{"formula": "orthorhombic CuInSSe", "sg": "I2₁2₁2₁, No. 24", "experimental value": "CuInSSe (I-42d): band gap = 1.25 eV (powder, diffuse reflectance)", "xc": "PBE0", "theoretical band gap [eV]": 1.60}
{"formula": "monoclinic HfS₃", "sg": "P2₁/m, No. 11", "case": "under +5.4% shear between [100] and [010]", "xc": "DFT (LDA)", "energy relative to the unstrained cell [meV/atom]": 6.293, "shear stress [GPa]": 1.966}
{"formula": "monoclinic Sc₃BiSeTe₅", "sg": "Cm, No. 8", "case": "-2% equibiaxial strain in (100)", "xc": "r2SCAN+rVV10", "theoretical smallest direct gap [eV]": 0.835}
{"formula": "tetragonal V₂Mn", "sg": "I4/mmm, No. 139", "case": "-1.5% equibiaxial strain in (110)", "xc": "DFT-HSE06", "theoretical band gap [eV]": 0.00}
{"formula": "tetragonal CsRbNa₂S₂", "sg": "P4mm, No. 99", "xc": "DFT-r2SCAN", "formation energy [eV/atom]": -1.30}
{"formula": "InGa3Al2As6", "sg": "Pmm2", "xc": "DFT-r2SCAN", "volume [Å³/atom]": 23.7}
{"formula": "Cd3Zn4Se7", "sg": "R3m", "case": "-2% biaxial strain in the (0001) plane", "xc": "r2SCAN+D4", "energy relative to the unstrained cell [meV/atom]": 6.695, "mean in-plane stress, positive in tension [GPa]": -2.196}
{"formula": "orthorhombic K₄SiGeAs₄", "sg": "I222, No. 23", "xc": "rev-vdW-DF2", "electron effective mass [m_e]": 1.22}
{"formula": "KSbO2", "sg": "C2/c", "xc": "MACE-MPA-0+D3(BJ) (machine-learned potential)", "remark": "doubtful: it relaxed to a cell whose proportions differ from the given one's by over 8%", "formation energy [eV/atom]": -1.75}
{"formula": "tetragonal NbRu₃Si₂", "sg": "P4/mmm, No. 123", "xc": "MS0", "density of states within about 0.4 eV of the Fermi level [states/eV per atom]": 0.496}
{"formula": "tetragonal La₂AsTe", "sg": "P4/mmm, No. 123", "xc": "DFT (LDA)", "remark": "without LO-TO splitting", "highest zone-center phonon [cm-1]": 185}
{"formula": "cubic LiCu₃", "sg": "Pm3̄m, No. 221", "xc": "DFT-PBEsol", "theoretical band gap [eV]": 0.00}
{"formula": "Sc2InAl2N5", "sg": "I4mm", "xc": "PET-OMAD-S (machine-learned potential)", "elastic constant C44 [GPa]": 150.0, "Poisson's ratio (Hill average)": 0.220, "longitudinal speed of sound in a polycrystal [km/s]": 8.647, "transverse speed of sound in a polycrystal [km/s]": 5.182, "elastic Debye temperature [K]": 780.0}
{"formula": "rhombohedral MgCdSSe", "sg": "R3m, No. 160", "case": "-1.5% equibiaxial strain in (0001)", "xc": "DFT-PBEsol", "remark": "without LO-TO splitting", "highest zone-center phonon [cm-1]": 323}
{"formula": "tetragonal Ag₂SeI₄", "sg": "I4/m, No. 87", "xc": "optB88-vdW", "electron effective mass [m_e]": 0.61}
{"formula": "tetragonal Au₂Cu₂SnSb", "sg": "I4mm, No. 107", "case": "-1% equibiaxial strain in (001)", "xc": "MACE-MPA-0 (machine-learned potential)", "energy relative to the unstrained cell [meV/atom]": 0.943, "mean in-plane stress, positive in tension [GPa]": -0.814}
{"formula": "tetragonal La₂NbAsO₈", "sg": "I4̄m2, No. 119", "xc": "AM05", "volume [Å³/atom]": 15.7}
{"formula": "SC16 GaAs", "sg": "Pa3̄, No. 205", "case": "+0.75% equibiaxial strain in (111)", "xc": "DFT-PBEsol", "lowest optical phonon at the zone centre (negative if imaginary) [cm⁻¹]": 60.25}
{"formula": "IrRu3", "sg": "P63/mmc", "xc": "DFT-PBEsol", "density of states within about 0.2 eV of the Fermi level [states/eV per atom]": 0.850}
{"formula": "trigonal Mg₂CdHgTe₄", "sg": "P3m1, No. 156", "case": "-2% equibiaxial strain in (0001)", "xc": "DFT-r2SCAN", "theoretical band gap [eV]": 1.01}
{"formula": "monoclinic Al₂TeS₄", "sg": "C2/m, No. 12", "case": "with the lattice vectors of Ga₂TeS₄", "xc": "RS-DDH+SOC", "theoretical band gap [eV]": 2.75}
{"formula": "hexagonal VSe", "sg": "P6₃/mmc, No. 194", "case": "+1% uniaxial strain parallel to [0001]", "xc": "DFT-HSE06", "remark": "not the ground state", "magnetic moment [μB/atom]": 1.50}
{"formula": "orthorhombic Ag₂MgGeS₂Se₂", "sg": "Fmm2, No. 42", "xc": "DFT-PBEsol", "shear modulus (Hill average) [GPa]": 15.56, "Young's modulus (Hill average) [GPa]": 42.93, "Poisson's ratio (Hill average)": 0.379, "longitudinal speed of sound in a polycrystal [km/s]": 4.112, "transverse speed of sound in a polycrystal [km/s]": 1.814}
{"formula": "CF5NS2", "sg": "P-1", "case": "at 4 GPa", "xc": "PBE0", "theoretical band gap [eV]": 5.00}